Al6Si5 in R-3c, -2.4% biaxial strain in the (0001) plane; r²SCAN (remark: without LO-TO splitting); maximum zone-center phonon frequency (no LO-TO splitting): 449 1/cm
Pb₄ZnS₅ in I4, fixed Pb₄CdS₅ cell; DD-PBE0; computed bandgap: 1.66 eV
NaGeH in P2₁/m, fixed NaSnH cell; GGA-PBEsol; frequency of the lowest Γ-point optical mode (negative values denote imaginary frequencies): 71.87 1/cm
Au₆As₂O₆SeS in R3, fixed Ag₆As₂O₆SeS cell; MACE-MPA-0 (machine-learned potential); frequency of the lowest Γ-point optical mode (negative values denote imaginary frequencies): 31.25 1/cm
wurtzite BP in P63mc, +3% uniaxial strain along [11-20]; GFN1-xTB (tight binding); cell volume per atom: 12.2 A^3/atom [observed: unstrained BP (F-43m): volume = 11.77 Å³/atom (diffraction)]
ordered Al₀.₅Ga₀.₅Co in Fm3̄m; HSE (remark: without LO-TO splitting); maximum zone-center phonon frequency (no LO-TO splitting): 342 1/cm
CuPb₂As₃ in Cc; LDA; cell volume per atom: 26.8 A^3/atom
SrCuSi in P6̄m2; GGA-PBEsol; cell volume per atom: 21.9 A^3/atom
monoclinic WP₂, (100)-plane biaxial strain: +3%; HSE; computed bandgap: 0.00 eV [observed: unstrained WP2 (Cmc21): band gap = 0 eV (a metal, no gap)]
RuPdSi in P4/nmm; r²SCAN (remark: doubtful: two programs disagree under PBEsol); unit-cell parameter c: 5.795 Å
Ga₂AlAs₃ in P3m1, (0001)-plane biaxial strain: +2.4%; HSE; (0001) out-of-plane strain: -0.870 %
HfNb2Mo3 in Cmmm, on the lattice of TiNb2Mo3; r2SCAN+SOC; DOS near E_F (about ±0.2 eV): 0.915 states/eV per atom